Q: What does PBEsol give for Ni2NF (R3m)?
A: The near-Fermi-level density of states (DOS, window half-width ≈ 0.2 eV) is 0.815 states/eV per atom, the mean magnitude of the group velocity on the Fermi surface is 1.833 10⁵ m/s, the electron spin polarization in an energy window around EF is -33.72 % and the largest on-site spin moment is 0.469 μ_B.

Q: What does LDA give for Na2Hg2CTe (P-6m2)?
A: The near-Fermi-level density of states (DOS, window half-width ≈ 0.2 eV) is 0.434 states/eV per atom.

Q: What does PBEsol give for monoclinic CdCrSi (C2) (on the lattice of PbCrSi) (remark: doubtful)?
A: The near-Fermi-level density of states (DOS, window half-width ≈ 0.2 eV) is 0.615 states/eV per atom, the electron spin polarization in an energy window around EF is -20.01 % and the largest on-site spin moment is 1.498 μ_B.

Q: What does PBE give for titania(B) (+3.6% uniaxial strain along [010])?
A: The V/N is 12 Å3/atom.
Measurements on unstrained TiO2 (P42/mnm) find a volume of 10.39 Å³/atom (diffraction).

Q: What does PET-OMat-S+D3(BJ) (machine-learned potential) give for trigonal ordered WS₀.₅Se₁.₅ (P3m1)?
A: The energy relative to the Pmn21 ordering is 2.685 meV per atom.

Q: What does GLLB-SC give for monoclinic YScInN₃ (C2/m) (at 4 GPa)?
A: The electron effective mass is 0.50 m_e.

Q: What does PBE give for trigonal AgCuBr₂ (P3m1) (+1.5% biaxial strain in the (0001) plane)?
A: The calculated lowest direct band-gap energy E_dir is 0.406 eV.

Q: What does PBEsol give for cubic HfN (hafnium mononitride) (Fm-3m) (on the lattice of TiN)?
A: The compression modulus is 637 GPa.
In the lab, unstrained HfN (rock salt, Fm-3m) shows a bulk modulus of 306 GPa (from single-crystal elastic constants).

Task: estimate the PET-OMAD-S+D3(BJ) (machine-learned potential) result for trigonal GeSnS₃Se (P3m1).
Answer: E_f -0.4 eV atom⁻¹

Q: What does PBEsol give for a freestanding sheet of CuO (copper(II) oxide)?
A: The lowest Γ-point phonon frequency excluding acoustic modes (imaginary reported as negative) is 111.5 cm-1.

Q: What does EAM (force field) give for L12 FeAu₃ (remark: not the ground state)?
A: The compression modulus is 181 GPa.

Q: What does MACE-MPA-0 (machine-learned potential) give for Ta3NbC4 (Cmmm)?
A: The arithmetic mean of the Voigt and Reuss shear moduli is 207.2 GPa and the VRH Young's modulus is 524.5 GPa.

Task: estimate the LDA result for ScTlMo2O8 (P-3m1) (+2.4% uniaxial strain along [0001], other dimensions held) (remark: doubtful).
Answer: hole effective mass (harmonic mean over directions) 2.700 m_e

Task: estimate the PBE result for orthorhombic CuBF₄ (copper(I) tetrafluoroborate) (Cmcm) (remark: doubtful).
Answer: hole effective mass (harmonic mean over directions) 8.003 m_e

Q: What does MACE-MPA-0 (machine-learned potential) give for rhombohedral Cd₄MnSe₅ (R3m) (at 1 GPa)?
A: The V/N is 29 Å3/atom.

Q: What does PBEsol give for ScInGa2O6 (R3)?
A: The arithmetic mean of the Voigt and Reuss shear moduli is 78.51 GPa, the VRH Young's modulus is 207.7 GPa, the elastic tensor component C11 is 328.0 GPa, the elastic tensor component C12 is 164.2 GPa and the elastic tensor component C13 is 124.6 GPa.

Q: What does PBEsol give for wurtzite InP (P63mc) (remark: without LO-TO splitting)?
A: The highest Γ-point phonon frequency is 327 cm-1.
Measurements on InP (zinc blende (B3), F-43m) find a highest zone-centre phonon of 306.9 cm⁻¹ (confocal micro-Raman).

Task: estimate the MACE-MPA-0 (machine-learned potential) result for IrAl3 (Pmm2).
Answer: V/N 14 Å3/atom

Q: What does SevenNet-0 (machine-learned potential) give for Cs2O6IBr (Cm) (-3% biaxial strain in the (001) plane, other dimensions held)?
A: The energy relative to the unstrained structure is 4.734 meV per atom and the average in-plane stress (tensile positive) is -1.288 GPa.

Task: estimate the Tersoff (force field) result for α-quartz SiO2 (P3221).
Answer: V/N 14 Å3/atom
In experiments on it, the volume is 12.56 Å³/atom (diffraction).

Task: estimate the PBE result for CaZn2CdO4 (Pm).
Answer: V/N 14 Å3/atom

Q: What does PBEsol give for rhombohedral KAsCO (R3m)?
A: The hole effective mass (harmonic mean over directions) is 1.348 m_e.

Q: What does HSE06 give for Si (silicon)?
A: The calculated lowest direct band-gap energy E_dir is 3.340 eV.
Experimentally, it has a smallest direct gap of 3.4 eV (300 K).

Task: estimate the PET-MAD-S 1.6 (machine-learned potential) result for rhombohedral YScAl₂N₄ (R-3m) (remark: without LO-TO splitting).
Answer: highest Γ-point phonon frequency 735 cm-1